Simulation summary

1. O₄TiV (Cmmm), -3% [010] uniaxial strain: r²SCAN+rVV10 net spin moment 0.17 μB/atom
2. AlB2N3 (Cm), at 3 GPa: rev-vdW-DF2 mean atomic volume 8.8 Å³/atom
3. Fe4AsP (P4mm), +1.2% biaxial strain in the (001) plane: PBEsol (remark: doubtful) energy relative to the unstrained structure 2.621 meV per atom
4. calcite-type CO₃Zn: PBEsol (remark: without LO-TO splitting) top zone-centre optical mode 1404 cm^-1 [expt.: highest zone-centre phonon 1408 cm⁻¹ (powder, Raman)]
5. Co₃Si₄Ta₂ (P3̄m1): PBEsol ΔEf -0.39 eV atom⁻¹
6. NbO₆SnSr₂ (I4/m): r2SCAN N(E) within ~0.2 eV of EF 0.168 states/eV per atom
7. ordered PbSe₀.₅Te₀.₅ (Pmc2₁), -1.5% isotropic strain within the (100) plane: PBEsol d_max from Te to its first coordination shell 3.156 angstrom, strain perpendicular to the (100) plane 1.112 %
8. B1 ClLi, +1% isotropic strain within the (111) plane: SevenNet-0 (machine-learned potential) mean atomic volume 17.2 Å³/atom [expt.: unstrained ClLi (Fm-3m): volume 17.00 Å³/atom (diffraction)]
9. Al₂NiTi (Pmc2₁), +3% isotropic strain within the (100) plane: PET-MAD-S 1.6 (machine-learned potential) energy relative to the unstrained structure 14.84 meV per atom, half-trace of the in-plane stress tensor (compression negative) 5.283 GPa
10. BiSbSeTe2 (R3m): HSE06 computed minimum direct band gap 0.235 eV
11. AgCuLa₂Si₂ (P6̄m2): PET-OMat-S (machine-learned potential) mean atomic volume 22.7 Å³/atom
12. Cd₃Pd (Pm3̄m), using the ZrCd₃ cell parameters: r2SCAN N(E) within ~0.2 eV of EF 0.317 states/eV per atom, average vF 12.24 10⁵ m/s
13. wurtzite CdTe, -0.8% isotropic strain within the (0001) plane: WC mean atomic volume 34.1 Å³/atom [expt.: unstrained CdTe (F-43m): volume 34.01 Å³/atom (diffraction)]
14. O₆Pb₂TiZr (P4/mcc): PBEsol lowest ω_opt(Γ) (< 0 if imaginary) -269.4 cm^-1
15. GeN₂Zn (R3m): SevenNet-0 (machine-learned potential) single-crystal elastic constant C44 58.18 GPa, ν (Hill average) 0.314, longitudinal sound velocity vl (polycrystalline) 6.503 km s⁻¹, vt (polycrystal) 3.386 km s⁻¹, Debye temperature (elastic) 493.4 K
16. HfN₄Nb₂Ti (Pmm2), -1.5% isotropic strain within the (001) plane: PET-MAD-S 1.6 (machine-learned potential) mean atomic volume 10.6 Å³/atom
17. Al₂As₃Ga₃P₂ (Imm2): PET-MAD-S 1.6 (machine-learned potential) mean atomic volume 21.8 Å³/atom
18. ordered Na₀.₂₅Li₀.₇₅H (Pmmm), +1.5% isotropic strain within the (100) plane: HSE06@PBE computed energy gap 4.25 eV
19. ordered GaTe₀.₂₅Se₀.₇₅ (P3m1), +1.6% isotropic strain within the (0001) plane: PET-OMat-S+D3(BJ) (machine-learned potential) mean atomic volume 26.2 Å³/atom
20. AgCu₂Pt (R3̄m), -0.8% [0001] uniaxial strain: PET-OMAD-S (machine-learned potential) mean atomic volume 13.7 Å³/atom
21. AsNbP₃W (Cm), +1.2% isotropic strain within the (001) plane: PBEsol mean atomic volume 15.7 Å³/atom
22. GaGe₂SbTe₅ (P3m1), +0.75% isotropic strain within the (0001) plane: rVV10 unit-cell parameter a 4.308 angstrom, c-axis lattice parameter 16.88 angstrom, density ρ 5.967 g/cm3, avg. NN distance rNN 2.976 angstrom, minimum first-shell coordination distance d_min of Ge 2.974 angstrom, d_max from Ge to its first coordination shell 3.092 angstrom
23. HfNZr (Pm), +1.5% isotropic strain within the (001) plane: r2SCAN N(E) within ~0.4 eV of EF 0.451 states/eV per atom, energy relative to the unstrained structure 6.345 meV per atom, half-trace of the in-plane stress tensor (compression negative) 5.210 GPa
24. Al₂FeRu (P4/mmm), 2 GPa: optB86b-vdW (remark: doubtful) net spin moment 0.20 μB/atom
25. 4H-CGe (P6₃mc), P63mc before relaxation: GFN1-xTB (tight binding) mean atomic volume 12.4 Å³/atom
26. FeTaO4 (Cmm2): LDA (remark: not the ground state) net spin moment 0.61 μB/atom
27. GaAlP2 (P2/m): GFN1-xTB (tight binding) mean atomic volume 23.0 Å³/atom
28. BaH2 (Pnma), -2.4% uniaxial strain along [100]: PBEsol mean atomic volume 17.3 Å³/atom [expt.: unstrained BaH2 (Pnma): volume 18.54 Å³/atom (diffraction)]
29. SnSi7C8 (P3m1), +3% uniaxial strain along [11-20], other dimensions held: PBE avg. NN distance rNN 1.911 angstrom, minimum first-shell coordination distance d_min of Sn 2.068 angstrom, d_max from Sn to its first coordination shell 2.223 angstrom
30. Co₃FeMnNi₃ (P4mm): MEAM (force field) mean atomic volume 11.2 Å³/atom
31. SnZn₅ (R32): PBE N(E) within ~0.2 eV of EF 0.265 states/eV per atom
32. Li₁₂O₁₁SSc₄ (Amm2): PET-OMat-S (machine-learned potential) lowest ω_opt(Γ) (< 0 if imaginary) -130.8 cm^-1